Computed values

compound; symmetry; system; method; remark; calculated electronic band gap [eV]; experiment
trigonal ClMn2P; No. 156; ferromagnetic; DFT (LDA); -; 0.00; -
orthorhombic Ba2O9SrTi3; No. 65; -; HSEsol; -; 3.14; -
cubic CoF6Zr; No. 225; fixed CrZrF6 cell; RPBE; -; 0.00; -
orthorhombic ordered Sn0.75Ge0.25O2; No. 47; -; DFT (LDA); -; 0.74; -
rhombohedral As5In7PSb; No. 160; -; HSE03; -; 0.00; -
trigonal ordered Ga0.5Al0.5Sb; No. 156; -; revPBE; doubtful: the gap is so narrow that the bands may be crossed or inverted; 0.06; -
Se4SnZr; -; two-dimensional crystal; HSEsol; doubtful: so small a gap may close between the k-points; 0.08; -
trigonal Al4C4Zr; No. 164; [1-100] axis strained by +2%, remaining dimensions unchanged; DFT (PBE); -; 0.00; -
orthorhombic BiSbTe3; No. 71; -; MS2; -; 0.00; -
Cl2FeInO2; -; two-dimensional crystal; revPBE; doubtful: the gap is so narrow that the bands may be crossed or inverted; 0.14; -
tetragonal HfO4Sn; No. 115; fixed HfTiO4 cell; LAK; -; 3.11; -
Sr2HfZrO6; Pmna; -; DFT (PBE); -; 3.68; -
γ-N4Si3; No. 227; ε_biax = +1.6% in the (110) plane; HSE06@PBE; -; 4.40; unstrained N4Si3 (cubic spinel, Fd-3m): band gap = 4.8 eV (powder, soft X-ray absorption and emission spectroscopy)
trigonal ordered In0.5Al0.5As; No. 164; fixed GaAlAs2 cell; PBEsol+D3(BJ); -; 0.00; -
alpha-cristobalite SiO2; P41212; -; PBE0; -; 8.07; SiO2 (quartz, P3121): band gap = 9.0 eV (approximate)
trigonal ordered Cd0.5Zn0.5S; No. 156; ε_biax = -3% in the (0001) plane; DFT (r2SCAN); -; 1.67; -
CaAl2Ge2; P-3m1; +0.8% uniaxial strain along [0001]; DFT (PBE); -; 0.00; -
CaSrZr2O6; Amm2; -; HSE06@PBE; -; 5.43; -
rhombohedral GeMg2O4Zn; No. 160; -; HSE03; -; 2.44; -
Mo4SSe7; Pm; -1% uniaxial strain along [100]; DFT (LDA); -; 0.79; -
orthorhombic HgIPSr; No. 25; fixed SrHgPBr cell; HSEsol; -; 1.10; -
hcp Tc; P63/mmc; -1.2% uniaxial strain along [1-100]; WC+SOC; -; 0.00; unstrained Tc (hcp, P63/mmc): band gap = 0 eV (a metal, no gap)
SnPbSeTe; R3m; -3.6% uniaxial strain along [0001], other dimensions held; hybrid DFT (HSE06); -; 0.23; -
Ga5P3As2; Cm; on the lattice of In5P3As2; PBE+D3(BJ); -; 0.00; unstrained GaAs0.4P0.6 (alloy, F-43m): band gap = 2.1 eV (300 K)
tetragonal BaHf2O6Pb; No. 123; ε_biax = -3% in the (001) plane; MS2; -; 3.63; -
InGa4PSb4; R3m; -; revTPSS; -; 0.00; -
hexagonal LaPt5; No. 191; ε_biax = -1.5% in the (0001) plane; DFT (PBEsol); -; 0.00; unstrained LaPt5 (CaCu5 type, P6/mmm): band gap = 0 eV (a metal, no gap)
HgSiCS; P3m1; -; DFT (r2SCAN); -; 0.44; -
SnTe4Zr; -; two-dimensional crystal, biaxial in-plane strain ε = +1.6%; DFT (PBE); -; 0.00; -
HfS2; Pa-3; -; revTPSS; -; 0.48; HfS2 (1T octahedral layered, P-3m1): band gap = 1.96 eV
trigonal SeTe5Zn6; No. 156; -; HSE06@PBE; -; 1.55; -
ZrTiGe4O12; C2; -; WC; -; 3.12; -